Computed values

GaAs (gallium arsenide) (P42/mnm, No. 136) by vdW-DF2 => computed band-gap energy 0.26 eV; vs experimental value: GaAs (phase not stated): band gap = 1.4 eV (cesiated surface)
wurtzite ZnS (P63mc) by HSE06 => computed band-gap energy 3.47 eV; vs experimental value: band gap = 3.91 eV (2H, 2 K, gap at Gamma)
Ca9SeTe2 (C2/m, No. 12) by HSE06 => computed band-gap energy 0.00 eV
tetragonal scheelite BiO4V, +3% biaxial strain in the (110) plane, other dimensions held by HSE06 => computed band-gap energy 3.45 eV
Pt10CuNi (Imm2) by LDA => computed band-gap energy 0.00 eV
Mn5Hg3S8 (manganese mercury sulfide) (P3m1, No. 156) by HSE06 (remark: not the ground state) => computed band-gap energy 1.20 eV
InGa5Se5S (Cm), at 2 GPa by r²SCAN+D4 => computed band-gap energy 1.32 eV
GaSb (gallium antimonide) by HSE06 => computed band-gap energy 0.80 eV; vs experimental value: band gap = 0.73 eV (298 K)
AsNOTh2 (P3m1, No. 156) by PBE0 => computed band-gap energy 2.19 eV
CsPSSe2 (Immm), -1.6% uniaxial strain along [100] by HSE06 => computed band-gap energy 2.34 eV
CdTe (cadmium telluride), +3.38% shear strain between [001] and [110] by SCAN => computed band-gap energy 0.88 eV; vs experimental value: unstrained CdTe (F-43m): band gap = 1.5 eV (bulk)
Br6GaGeRb (P312, No. 149) by r2SCAN => computed band-gap energy 2.30 eV
CdHg4Se2Te3 (I-4m2, No. 119) by HISS => computed band-gap energy 0.45 eV
LiGdPtGe2 (lithium gadolinium platinum germanide) (I-4m2, No. 119) by r2SCAN => computed band-gap energy 0.00 eV
ScPdGa (P-6m2) by HSE06 => computed band-gap energy 0.00 eV
delafossite CoO2Pt, +2.4% biaxial strain in the (0001) plane, other dimensions held by HSE06 => computed band-gap energy 0.00 eV; vs experimental value: unstrained CoO2Pt (delafossite 3R, R-3m): band gap = 0 eV (metallic, no gap)
OPScZn (R-3m, No. 166) by HSE06 => computed band-gap energy 1.45 eV
HfHgSe2 (P3m1) by r2SCAN (remark: doubtful) => computed band-gap energy 0.67 eV
SrWO4 (P2/c) by rev-vdW-DF2 => computed band-gap energy 3.37 eV
Ba3SrAu2O4Br2 (Cm) by HSE06 => computed band-gap energy 3.52 eV
intermetallic Ca2Pt2Ga (C2/m, No. 12) by r²SCAN+SOC => computed band-gap energy 0.00 eV
MgHgO2 (magnesium mercury oxide) (R-3m, No. 166) by HSE06 => computed band-gap energy 3.16 eV
InGa3Te3S (P3m1), at 1 GPa by TASK => computed band-gap energy 1.22 eV
Mg3SeSnTe3 (Pmm2, No. 25) by HISS => computed band-gap energy 1.38 eV